DFT results

crystal & symmetry & case & method & average volume per atom [Å^3/atom] & experimental value \\
\hline
BaSrS2O8 & R-3 & at 15 GPa & HSE06 hybrid DFT & 12.1 & - \\
Al$_{6}$As$_{4}$InSb$_{3}$ & C2/m & - & DFT (PBEsol) & 20.8 & - \\
MgCd3Hg2S6 & P3m1 & - & AM05 & 24.9 & - \\
W2Mo2Si7Ge & I4mm & - & HSE06 hybrid DFT & 13.5 & - \\
As$_{2}$BaCa & P$\bar{6}$m2 & - & HSE06 hybrid DFT & 31.5 & - \\
As$_{2}$Cu$_{2}$Nb & P$\bar{3}$m1 & - & DFT-LDA & 15.5 & - \\
BaGeZn & P6$_{3}$/mmc & - & PET-MAD-S 1.6 (machine-learned potential) & 27.4 & volume 27.68 Å³/atom (diffraction) \\
Ba$_{2}$IrNZn & P4/mmm & -2% uniaxial strain parallel to [110] & HISS & 25.2 & - \\
Br$_{4}$Cs$_{2}$I$_{2}$MnSr & I4/mmm & - & r2SCAN meta-GGA & 39.5 & - \\
CNZr$_{8}$ & Fm$\bar{3}$m & - & r2SCAN meta-GGA & 19.4 & - \\
anti-La2O3-type Mg$_{3}$N$_{2}$ & - & - & r2SCAN meta-GGA & 11.4 & - \\
Al$_{3}$P$_{2}$Sb & P$\bar{4}$m2 & - & HSE06 hybrid DFT & 23.2 & - \\